Calculated properties

intermetallic Mn2Sn [P4/nmm, tetragonal] / DFT (r2SCAN) (remark: doubtful) / mean atomic volume 18.6 Å³/atom; vs observed: Mn2Sn (P63/mmc): volume 15.48 Å³/atom (diffraction)
W3Al2 [P4/mbm], on the lattice of Ta3Al2 / r²SCAN+rVV10 / N(E) within ~0.2 eV of EF 0.699 states/eV per atom
Pt2Hf3SSe9 [P3m1, trigonal], -1% uniaxial strain along [1-100] / r²SCAN+rVV10 (remark: without LO-TO splitting) / maximum zone-center phonon frequency (no LO-TO splitting) 309 cm^-1
GaMg2SbN4 [Pmn21, orthorhombic] / AK13 / mean clamped-ion dielectric constant 4.725 / static refractive index n(0) averaged over directions 2.174